Calculated properties

compound	symmetry	case	functional	remark	result	measured
Sc3InN4	R-3m, rhombohedral	point defect O_{N} (next to 3 In and 3 Sc), 1 out of 16	AM05	-	calculated maximum bandgap in the neighbourhood of the Fermi energy 0.589 eV; calculated energy of the lowest unoccupied state relative to the highest occupied state 0.000 eV	-
zincblende AlP	F-43m, cubic	-	DFT-PBE	-	calculated maximum bandgap in the neighbourhood of the Fermi energy 1.632 eV; calculated energy of the lowest unoccupied state relative to the highest occupied state 1.632 eV	band gap = 2.45 eV (300 K, indirect absorption edge)
orthorhombic tridymite (SiO2)	C2221, orthorhombic	point defect As_{O} (site 2 of 3), 4.17% As doping	DFT-PBEsol	-	calculated maximum bandgap in the neighbourhood of the Fermi energy 2.580 eV; calculated energy of the lowest unoccupied state relative to the highest occupied state 1.124 eV	undoped SiO2 (amorphous, fused silica): band gap = 9.0 eV (298 K)
InAlPAs	Pmm2, orthorhombic	point defect S_{As}, 25% S doping	DFT-r2SCAN	-	calculated maximum bandgap in the neighbourhood of the Fermi energy 0.673 eV; calculated energy of the lowest unoccupied state relative to the highest occupied state 0.000 eV	-
Ba2CaMoO6	I4/m, tetragonal	neutral point defect V_{O} (6-fold site), cell size N_atoms = 30	DFT-HSE06	-	calculated maximum bandgap in the neighbourhood of the Fermi energy 2.174 eV; calculated energy of the lowest unoccupied state relative to the highest occupied state 0.000 eV; net magnetic moment of the simulation cell (spin only) 2 μB; largest atomic spin magnetic moment 0.501 μB	-
SiGe	P1, triclinic	-	DFT-PBE	-	calculated maximum bandgap in the neighbourhood of the Fermi energy 0.532 eV; calculated energy of the lowest unoccupied state relative to the highest occupied state 0.532 eV	Si0.5Ge0.5 (alloy, amorphous): optical gap = 1.43 eV (film, hydrogenated a-Si,Ge:H, about 50 at.% Ge, magnetron sputtered, Tauc plot)
Sn3SiC4	Amm2, orthorhombic	-	DFT-PBE	-	calculated maximum bandgap in the neighbourhood of the Fermi energy 0.950 eV; calculated energy of the lowest unoccupied state relative to the highest occupied state 0.950 eV	-
pyrite-type CdS2	Pa-3, cubic	-	PBE0	-	calculated maximum bandgap in the neighbourhood of the Fermi energy 2.947 eV; calculated energy of the lowest unoccupied state relative to the highest occupied state 2.947 eV	-
pyrochlore La2Ti2O7	Fd-3m, cubic	substitutional vanadium impurity at the titanium site, 1 out of 8	HSE03	doubtful	calculated maximum bandgap in the neighbourhood of the Fermi energy 2.526 eV	undoped La2Ti2O7 (monoclinic perovskite, P21): band gap = 3.8 eV
Bi2Se3	Pnma, orthorhombic	neutral point defect F_{i}, cell size N_atoms = 40	DFT (LDA)	-	calculated maximum bandgap in the neighbourhood of the Fermi energy 0.907 eV; calculated energy of the lowest unoccupied state relative to the highest occupied state 0.000 eV	undoped Bi2Se3 (tetradymite, R-3m): band gap = 0.27 eV (298 K)
ZnSiO3	C2/m, monoclinic	neutral point defect O_{i}, cell size N_atoms = 30	DFT-PBEsol	-	calculated maximum bandgap in the neighbourhood of the Fermi energy 2.626 eV; calculated energy of the lowest unoccupied state relative to the highest occupied state 0.406 eV	-
W2Se3Te	P3m1	-	PBE0@PBE	-	calculated maximum bandgap in the neighbourhood of the Fermi energy 1.948 eV; calculated energy of the lowest unoccupied state relative to the highest occupied state 1.948 eV	-
Ga2AsP	P-4m2, tetragonal	neutral point defect Ga_{P}, cell size N_atoms = 32	RPBE	-	calculated maximum bandgap in the neighbourhood of the Fermi energy 0.449 eV; calculated energy of the lowest unoccupied state relative to the highest occupied state 0.000 eV	undoped GaP0.5As0.5 (alloy, F-43m): band gap = 2.05 eV
Al4Se3S	P3m1, trigonal	point defect Zn_{Al} (site 2 of 4), 1 out of 16	DFT-HSE06	doubtful: the moment doesn't fit the electron count, so bands are partly filled on this k-mesh	calculated maximum bandgap in the neighbourhood of the Fermi energy 1.309 eV; calculated energy of the lowest unoccupied state relative to the highest occupied state 0.000 eV; net magnetic moment of the simulation cell (spin only) 0.500 μB; largest atomic spin magnetic moment 0.054 μB	-
cubic SrF2	Fm-3m, cubic	point defect Na_{Sr}, 1 out of 8	DFT-HSE06	-	calculated maximum bandgap in the neighbourhood of the Fermi energy 8.285 eV; net magnetic moment of the simulation cell (spin only) 1 μB; largest atomic spin magnetic moment 0.110 μB	-
Cs5RbCl6	P-3m1, trigonal	point defect I_{Cl} (site 3 of 3), 1 out of 18	HSE06@PBE	-	calculated maximum bandgap in the neighbourhood of the Fermi energy 5.484 eV; calculated energy of the lowest unoccupied state relative to the highest occupied state 5.484 eV	-
SiCO4	C2221, orthorhombic	point defect B_{C}, 1 out of 4	DFT-HSE06	-	calculated maximum bandgap in the neighbourhood of the Fermi energy 7.557 eV; calculated energy of the lowest unoccupied state relative to the highest occupied state 0.676 eV; net magnetic moment of the simulation cell (spin only) 0.988 μB; largest atomic spin magnetic moment 0.201 μB	-
SnGeO4	I41/a	-	DFT-PBE	-	calculated maximum bandgap in the neighbourhood of the Fermi energy 0.957 eV; calculated energy of the lowest unoccupied state relative to the highest occupied state 0.957 eV	-
Na3Li3CdBr8	C2/m, monoclinic	neutral point defect Cd_{Na} (site 1 of 2), cell size N_atoms = 30	DFT-r2SCAN	-	calculated maximum bandgap in the neighbourhood of the Fermi energy 3.518 eV; calculated energy of the lowest unoccupied state relative to the highest occupied state 0.000 eV	-
TiSiO4	C2, monoclinic	point defect N_{O} (site 1 of 2), +0.5% biaxial strain in the (110) plane (cubic {100}), 25% N substitution	DFT-HSE06	-	calculated maximum bandgap in the neighbourhood of the Fermi energy 1.984 eV; calculated energy of the lowest unoccupied state relative to the highest occupied state 1.203 eV; net magnetic moment of the simulation cell (spin only) 1 μB; largest atomic spin magnetic moment 0.581 μB	-
LaAgO2	P63/mmc	-	DFT-PBEsol	-	calculated maximum bandgap in the neighbourhood of the Fermi energy 2.718 eV; calculated energy of the lowest unoccupied state relative to the highest occupied state 2.718 eV	-
Al2O3	R-3, rhombohedral	point defect Ge_{Al} (site 2 of 3), 6.25% Ge doping	HSE06@PBE	-	calculated maximum bandgap in the neighbourhood of the Fermi energy 3.853 eV; calculated energy of the lowest unoccupied state relative to the highest occupied state 1.222 eV; net magnetic moment of the simulation cell (spin only) 0.997 μB; largest atomic spin magnetic moment 0.285 μB	undoped Al2O3 (phase not stated): band gap = 8.8 eV (approximate)
YTaO4	C2/m, monoclinic	point defect Hf_{Ta}, 25% Hf doping	HSEsol	-	calculated maximum bandgap in the neighbourhood of the Fermi energy 3.773 eV; calculated energy of the lowest unoccupied state relative to the highest occupied state 1.405 eV; net magnetic moment of the simulation cell (spin only) 1 μB; largest atomic spin magnetic moment 0.491 μB	YTaO4 (phase not stated): optical gap = 5.1 eV (undoped, absorption and luminescence spectra)
SiC	R3m, rhombohedral	with +2% equibiaxial strain applied parallel to (111)	HSE06+D3(BJ)	-	calculated maximum bandgap in the neighbourhood of the Fermi energy 2.123 eV; calculated energy of the lowest unoccupied state relative to the highest occupied state 2.123 eV	unstrained SiC (4H, P63mc): band gap = 3.26 eV (below 5 K)
AlGaB4N6	Pm, monoclinic	neutral point defect V_{B} (site 3 of 4), cell size N_atoms = 24	DFT-HSE06	-	calculated maximum bandgap in the neighbourhood of the Fermi energy 1.385 eV; calculated energy of the lowest unoccupied state relative to the highest occupied state 0.824 eV; net magnetic moment of the simulation cell (spin only) 1 μB; largest atomic spin magnetic moment 0.534 μB	-
SiSe2	Ibam, orthorhombic	neutral point defect Se_{i}, cell size N_atoms = 48	r²SCAN+D3(BJ)	-	calculated maximum bandgap in the neighbourhood of the Fermi energy 1.780 eV; calculated energy of the lowest unoccupied state relative to the highest occupied state 1.780 eV	undoped SiSe2 (phase not stated): band gap = 2.4 eV
Ge2SSe	P21/m	-	DFT-r2SCAN	-	calculated maximum bandgap in the neighbourhood of the Fermi energy 1.120 eV; calculated energy of the lowest unoccupied state relative to the highest occupied state 1.120 eV	Ge2SSe (alloy, Pnma): band gap = 1.28 eV (optical absorption)
Zr2SiGeO8	C2	-	PBE0@PBE	-	calculated maximum bandgap in the neighbourhood of the Fermi energy 6.974 eV; calculated energy of the lowest unoccupied state relative to the highest occupied state 6.974 eV	-
GaAlO3	R32	neutral Ga vacancy, 40-atom cell	DFT-r2SCAN	-	calculated maximum bandgap in the neighbourhood of the Fermi energy 4.223 eV; calculated energy of the lowest unoccupied state relative to the highest occupied state 0.000 eV	GaAlO3 (alloy, R-3c): band gap = 6.45 eV (film, XPS energy-loss onset)
O3-NaRhO2	R-3m, rhombohedral	with -3% equibiaxial strain applied parallel to (0001)	HSE06@PBE	-	calculated maximum bandgap in the neighbourhood of the Fermi energy 3.208 eV; calculated energy of the lowest unoccupied state relative to the highest occupied state 3.208 eV	unstrained NaRhO2 (R-3m): band gap = 1.8 eV (298 K, UV-vis diffuse reflectance)
rhombohedral Al4C3	R-3m, rhombohedral	point defect Si_{Al} (site 1 of 2), 1 out of 16	DFT-HSE06	-	calculated maximum bandgap in the neighbourhood of the Fermi energy 2.136 eV; calculated energy of the lowest unoccupied state relative to the highest occupied state 0.000 eV	undoped Al4C3 (R-3m): band gap = 2.0 eV (approximate value)
AlSb	Cmc21	Te substituting for Sb, under +0.5% of biaxial strain in the (11-20) plane, 25% Te	PBEsol+D3(BJ)	-	calculated maximum bandgap in the neighbourhood of the Fermi energy 0.278 eV; calculated energy of the lowest unoccupied state relative to the highest occupied state 0.000 eV	undoped AlSb (cubic, F-43m): band gap = 1.62 eV (298 K)